Calculated properties

[r2SCAN shifted to the HSE06 gap] rhombohedral CaLi₄P₂ (R3̄m, #166): refractive index at long wavelengths = 2.60, electronic permittivity = 6.76, refractive index at 589 nm = 2.90, birefringence at long wavelengths = 0.131, birefringence at 589 nm = 0.227, onset of direct absorption at 1 per μm = 2.97 eV
[r2SCAN shifted to the HSE06 gap] cubic Pu₃CdK₄O₁₂ (Im3̄m, #229): refractive index at long wavelengths = 2.31, electronic permittivity = 5.36, refractive index at 589 nm = 2.93, onset of direct absorption at 1 per μm = 2.22 eV, computed onset above band gap = 0.14 eV, onset of direct absorption at 10 per μm = 2.24 eV
[r2SCAN shifted to the HSE06 gap] monoclinic AgCu₄As₃O₁₂ (C2/c, #15): refractive index at long wavelengths = 1.96, electronic permittivity = 3.85, refractive index at 589 nm = 2.03, birefringence at long wavelengths = 0.211, birefringence at 589 nm = 0.261, Abbe number = 16
[r2SCAN shifted to the HSE06 gap] NaLiTeS3 (P21/m): refractive index at long wavelengths = 2.92, electronic permittivity = 8.56, refractive index at 589 nm = 3.54, birefringence at long wavelengths = 0.440, birefringence at 589 nm = 0.985, onset of direct absorption at 1 per μm = 1.83 eV
[r2SCAN+rVV10 shifted to the HSE06 gap] orthorhombic SnK₄Se₄ (Pnma, #62): refractive index at long wavelengths = 2.04, electronic permittivity = 4.15, refractive index at 589 nm = 2.17, birefringence at long wavelengths = 0.019, birefringence at 589 nm = 0.043, onset of direct absorption at 1 per μm = 2.74 eV
[r2SCAN+rVV10 shifted to the HSE06 gap] triclinic C₁₅H₂₃NO₅ (P1, #1): refractive index at long wavelengths = 1.73, electronic permittivity = 3.00, refractive index at 589 nm = 1.82, birefringence at long wavelengths = 0.429, birefringence at 589 nm = 0.617, onset of direct absorption at 1 per μm = 3.21 eV
[r2SCAN+rVV10 shifted to the HSE06 gap] monoclinic Sc₂ErRb₃Se₆ (C2/m, #12): refractive index at long wavelengths = 2.35, electronic permittivity = 5.51, refractive index at 589 nm = 2.53, birefringence at long wavelengths = 0.135, birefringence at 589 nm = 0.203, onset of direct absorption at 1 per μm = 3.18 eV
[r2SCAN+U shifted to the HSE06 gap] SrNi3Ti4O12 (Im-3): refractive index at long wavelengths = 2.36, electronic permittivity = 5.56, refractive index at 589 nm = 2.48, Abbe number = 14, onset of direct absorption at 1 per μm = 3.28 eV, computed onset above band gap = 0.22 eV
[r2SCAN+rVV10 shifted to the HSE06 gap] monoclinic YBa₂NaTe₄ (P2/m, #10): refractive index at long wavelengths = 2.52, electronic permittivity = 6.33, refractive index at 589 nm = 2.86, birefringence at long wavelengths = 0.094, birefringence at 589 nm = 0.191, onset of direct absorption at 1 per μm = 2.43 eV
[r2SCAN+rVV10 shifted to the HSE06 gap] monoclinic C₈H₁₆CuF₆N₄O₄V (P2/c, #13): refractive index at long wavelengths = 1.61, electronic permittivity = 2.60, refractive index at 589 nm = 1.64, birefringence at long wavelengths = 0.060, birefringence at 589 nm = 0.064, Abbe number = 34
[r2SCAN shifted to the HSE06 gap] trigonal CdHg₂K₃F₉ (P3̄m1, #164): refractive index at long wavelengths = 1.54, electronic permittivity = 2.37, refractive index at 589 nm = 1.56, birefringence at long wavelengths = 0.004, birefringence at 589 nm = 0.005, Abbe number = 37
[r2SCAN shifted to the HSE06 gap] tetragonal Li₂GeMoN₄ (I4̄, #82): refractive index at long wavelengths = 2.41, electronic permittivity = 5.83, refractive index at 589 nm = 2.54, birefringence at long wavelengths = 0.082, birefringence at 589 nm = 0.089, Abbe number = 14
[r2SCAN shifted to the HSE06 gap + spin-orbit coupling] Bi3Zn2Ta3O14 (R-3m): refractive index at long wavelengths = 2.41, electronic permittivity = 5.82, refractive index at 589 nm = 2.54, birefringence at long wavelengths = 0.084, birefringence at 589 nm = 0.109, Abbe number = 14
[r2SCAN shifted to the HSE06 gap] beta-quartz-type aluminum phosphate: refractive index at long wavelengths = 1.47, electronic permittivity = 2.17, refractive index at 589 nm = 1.48, birefringence at long wavelengths = 0.000, birefringence at 589 nm = 0.000, Abbe number = 90 [measured: AlPO4 (P3221): electronic permittivity = 2.32 (in the basal plane, optical value quoted from Weber's handbook); AlPO4 (berlinite, P3121): refractive index = 1.524 (at 589 nm)]
[r2SCAN shifted to the HSE06 gap] rhombohedral Pu₃BaRb₂O₁₂ (R3̄m, #166): refractive index at long wavelengths = 2.07, electronic permittivity = 4.28, refractive index at 589 nm = 2.19, birefringence at long wavelengths = 0.079, birefringence at 589 nm = 0.187, Abbe number = 8.3
[r2SCAN+U+rVV10 shifted to the HSE06 gap] Al2CrCl8 (Pca21): refractive index at long wavelengths = 1.67, electronic permittivity = 2.77, refractive index at 589 nm = 1.68, birefringence at long wavelengths = 0.027, birefringence at 589 nm = 0.029, Abbe number = 51